Crystal & Symmetry & System & Theory & Remark & Cell volume per atom [A^3/atom] & experimental value \\
\hline
orthorhombic strontium dioxide & Cmcm, #63 & - & LDA+SOC & - & 16.4 & SrO2 (I4/mmm): volume 13.76 Å³/atom (diffraction) \\
tetragonal Pd₂Ta₅ & I4/mmm, #139 & +2.4% biaxial strain parallel to (001) & GGA-PBEsol & - & 17.1 & - \\
rhombohedral Hf₃Ge₃N₈ & R3̄m, #166 & +1.5% biaxial strain parallel to (112̄0) & OFR2 & - & 11.9 & - \\
tetragonal ScMgNO & P4/mmm, #123 & external pressure of 2.5 GPa & DFT-LDA & - & 10.0 & - \\
trigonal HgCd₅STe₅ & P3m1, #156 & - & PET-OMat-S (machine-learned potential) & - & 34.7 & - \\
hexagonal dinickel germanide & P6₃/mmc, #194 & -1% biaxial strain parallel to (0001) & HSE & - & 11.3 & - \\
trigonal GeSi₅ & P3m1, #156 & external pressure of 0.5 GPa & HSE & - & 20.3 & - \\
Rb2BaThSe4 & P2/m & - & PET-OMat-S+D3(BJ) (machine-learned potential) & - & 35.0 & - \\
cubic InSc₃O & Pm3̄m, #221 & - & r2SCAN-L & - & 17.5 & - \\
trigonal Cd₂MgS₂Te & P3m1, #156 & +4.5% biaxial strain parallel to (0001) & GGA-PBEsol & - & 28.5 & - \\
Mg2NiGa3 & Pmm2 & - & HSE12+SOC & - & 16.9 & - \\
trigonal Cu₂CaBaP₂ & P3̄m1, #164 & - & r²SCAN & - & 20.7 & - \\
trigonal TiCdSeO₆ & P312, #149 & - & DFT-LDA & - & 11.1 & - \\
tetragonal Ti₂ZrPb₃O₉ & P4mm, #99 & - & HISS & - & 13.3 & - \\
Al2O3 & P63/mmc & - & GGA-PBEsol & - & 9.1 & Al2O3 (R-3c): volume 8.47 Å³/atom (diffraction) \\
Cd4ZnGa & P4/mmm & - & GGA-PBEsol & doubtful: two programs disagree under PBEsol & 19.5 & - \\